Computed values

Ca3AlN3 in P4/mmm, +2% uniaxial strain parallel to [001] by PET-OMAD-S (machine-learned potential) → volume 16.0 Å³ per atom
dimanganese phosphide in P4/nmm, keeping the Mn2As lattice by DFT-HSE06 → calculated band gap 0.00 eV; vs experiment: unstrained Mn2P (P-62m): band gap = 0 eV (a metal, no gap)
Ag2HfBr4Cl2 in C2/m by DD-r2SCANH → calculated band gap 4.69 eV
InAlWO6 in P-31c by r2SCAN+D3(BJ) → static dielectric constant 21.4
2H-tantalum disulphide by rVV10 → lowest optical phonon at the zone centre (negative if imaginary) 24.96 cm⁻¹
Mg2ZnTe3 in P6_3/mcm by DFT-PBEsol (remark: without LO-TO splitting) → highest zone-center phonon 279 cm⁻¹
MgFe2O3 in Immm by DFT-r2SCAN → volume 9.5 Å³ per atom
La2Al2Se3S in Pm by DFT-r2SCAN → calculated band gap 0.99 eV